Computed values

DFT-r2SCAN predicts that KF2H (#166) has a ΔEf of -2.42 eV per atom. In the lab, KF2H (I4/mcm) shows a formation enthalpy of -927.8 kJ/mol (298.15 K, evaluated thermochemical table).
DFT-PBEsol gives CoCuO4 (#109) (at a pressure of 4 GPa) a net spin moment of 0.30 Bohr magnetons per atom.
PET-OMat-S (machine-learned potential) gives Au2AgPd2Zn2 (#12) a G_VRH of 26.20 GPa, a Hill Young's modulus EH of 73.21 GPa, a Poisson's ratio νH in the Hill approximation of 0.397, a longitudinal sound velocity vl (polycrystalline) of 3.511 km s⁻¹, a polycrystalline transverse sound velocity of 1.451 km s⁻¹ and a ΘD (elastic) of 193.5 K.
DFT-r2SCAN gives InF3 (#167) (biaxially strained by -2% in the (0001) plane) an average electron effective mass of 0.49 m₀.
PET-OMat-S (machine-learned potential) gives Hf3ZrIn2C2 (#187) a polycrystalline transverse sound velocity of 2.818 km s⁻¹ and a ΘD (elastic) of 354.8 K.
SevenNet-0 (machine-learned potential) gives Ba2ZrS2Te2 (I4/mmm) a cell volume per atom of 32.3 Å3/atom.
DFT-r2SCAN gives CaBi2TiO6 (#146) (at a pressure of 8 GPa) a calculated lowest direct band-gap energy E_dir of 3.239 eV.
PET-MAD-S 1.6 (machine-learned potential) gives Zr (#225) a bulk modulus of 73 GPa. As measured, Zr (hcp, P63/mmc) has a bulk modulus of 89.8 GPa (polycrystal, 298 K).